DFT results

Within PBEsol, the (11-20) surface of In4AlN2As3 (R3m) (thickness t = 5.9 Å) is found to have an ionization potential (IP) of 4.97 eV. Ga7SeN8 (Cm) (near configuration) was studied in LDA, where its calculated width of the largest electronic gap close to EF equals 1.092 eV and its calculated occupied-unoccupied gap equals 1.092 eV. Within PBEsol, TiMo3N4 (P3m1) is found to have an E_form of -0.89 eV/atom. A neutral C interstitial in Nb6PdGa (Pm-3) (32-atom cell, from the pure elements) was studied in r²SCAN+rVV10, where its formation enthalpy equals 0.86 eV. Within r2SCAN, HfTa4C2N2 (C2/m) is found to have a N–neighbour distance averaged over the 6 closest atoms of 2.230 angstrom and a C–neighbour distance averaged over the 6 closest atoms of 2.197 angstrom. The (110) surface of Gd3CuO6 (P-1) (thickness t = 5.9 Å) was studied in r2SCAN, where its magnetic moment equals 2.10 Bohr magnetons per atom. Within PBEsol, angelellite (Fe4As2O11) (remark: not the ground state) is found to have a DOS near EF (about ±0.4 eV) of 0.504 states/eV per atom, a spin polarisation near the Fermi level of -46.16 % and a highest spin moment of any atom of 3.910 Bohr magnetons. When Fe4As2O11 (P-1) is measured, the ordered moment is 4.37 μB (for Fe, neutron powder diffraction). TaW3S7Te (P3m1) was studied in r²SCAN+rVV10, where its DOS near EF (about ±0.4 eV) equals 0.205 states/eV per atom. Within GLLB-SC, Ca3Bi3As2PSe2S (P1) is found to have a conduction-band effective mass of 0.59 m0. YTaAl (P4/nmm) was studied in HSE06 (remark: doubtful: it includes the strain energy of another functional's geometry), where its E_form equals -0.28 eV/atom. Within TM, an Y substitutional on Sr (Y_Sr) (9-fold site) in Sr2CuFeO3S (P4/nmm) (25% Y substitution) is found to have a DOS near EF (about ±0.4 eV) of 0.261 states/eV per atom, a spin polarisation near the Fermi level of -67.71 %, a cell spin magnetic moment of 7.848 Bohr magnetons and a highest spin moment of any atom of 3.378 Bohr magnetons. Within PBEsol, CdHg2Te3 (Cc) is found to have a calculated occupied-unoccupied gap of 0.000 eV. ordered ZnTe0.5Se0.5 (Pmc21) was studied in WC, where its calculated band gap equals 1.04 eV. In experiments on ZnTe0.5Se0.5 (alloy, F-43m), the band gap is 2.3 eV. Within PBEsol, a (0001) surface slab of Al (about 14 Å thick, with indium in place of the outermost aluminum) is found to have a ⟨dNN⟩ of 2.830 angstrom, a thickness d from the bottommost to the topmost atom of 12.58 angstrom and a shortest interatomic distance between a substituted site and the remainder of the film of 3.195 angstrom. Within r2SCAN, the (010) surface of CsSnF2Br (Cm) (7.1 Å film) is found to have an E_vac − E_CBM of 2.26 eV. Within HSE06, In3Sn (I4/mmm) (remark: doubtful: it includes the strain energy of another functional's geometry) is found to have an E_form of 0.04 eV/atom.